DFT results

hcp Cd, -3% (0001) biaxial strain
functional: PBEsol
remark: doubtful: the k-mesh, or the interpolation on it, may be too coarse
lowest optical phonon frequency at Γ (imaginary shown as negative): 41.29 cm-1

FeSe, 2D sheet, under an in-plane biaxial strain of +1%
functional: PBEsol
remark: doubtful
near-Fermi-level density of states (DOS, window half-width ≈ 0.2 eV): 0.658 states/eV per atom
strain energy E_s: 1.843 meV/atom
mean in-plane 2D stress (positive = tensile): 0.861 N/m

SiSn in P-3m1
functional: TPSS
Fermi velocity averaged over the Fermi surface: 4.574 10⁵ m/s

rutile SnO2 in P42/mnm
functional: PBE0@PBE
calculated minimum direct band gap: 3.413 eV
experimental value: band gap 3.5 eV (n-type electrode)

cubic Cs3Sb in Fm-3m, -3% uniaxial strain along [110]
functional: PBE
CBM effective mass: 0.16 m₀

Pb2HfSnO6 in P4/mmm, no. 123, external pressure of 5 GPa
functional: LAK
calculated energy band gap: 3.15 eV

BaMgAsCl in P4/nmm
functional: MACE-MPA-0 (machine-learned potential)
C44: 5.98 GPa

t-HfO2, under uniaxial strain of +2% in the [001] direction, other dimensions fixed
functional: PBE
strain energy E_s: 3.021 meV/atom
axial stress under uniaxial loading (tensile positive): 5.011 GPa

Ba3Ir2NiO9 in P6_3/mmc, no. 194
functional: PBE+U
highest spin magnetic moment among all atomic sites: 1.810 Bohr magnetons

CaH4ZnO4, sheet
functional: PBE
remark: doubtful
hole conductivity effective mass (directional harmonic mean): 1.305 m₀

Pb2HfTiO6 in P4mm, +1% biaxial strain in the (001) plane
functional: PBEsol
lattice constant a: 5.680 Å
lattice parameter c: 4.145 Å
crystal density: 9.148 g/cm3
avg. NN distance r_NN: 2.049 Å
shortest bond length from Ti to its first coordination sphere: 1.761 Å
longest center-to-vertex distance in the Ti coordination polyhedron: 1.978 Å

Zn5SSe4 in R3m, no. 160
functional: LDA
calculated minimum direct band gap: 1.244 eV
experimental value: ZnS0.2Se0.8 (P63mc): band gap 2.84 eV (nanostructure, UV-vis absorption edge)

wurtzite ZnSe in P63mc, +2% biaxial strain in the (0001) plane
functional: PBE
remark: doubtful: it includes the strain energy of another functional's geometry
strain energy E_s: -6.054 meV/atom

Ba2SrZr2SnO9 in P3m1, no. 156, +2% (0001) biaxial strain
functional: MACE-MPA-0 (machine-learned potential)
strain energy E_s: 9.829 meV/atom
average in-plane normal stress (+ tensile, − compressive): 5.171 GPa

LiC in Fm-3m
functional: PBEsol
near-Fermi-level density of states (DOS, window half-width ≈ 0.2 eV): 0.556 states/eV per atom
Fermi velocity averaged over the Fermi surface: 5.564 10⁵ m/s
energy per atom referenced to the Immm structure: 1948 meV/atom

face-centered cubic Pb, external pressure of 2 GPa
functional: MEAM (force field)
V/N: 29.1 Å³/atom
experimental value: Pb (Fm-3m) at ambient pressure: volume 30.33 Å³/atom (diffraction)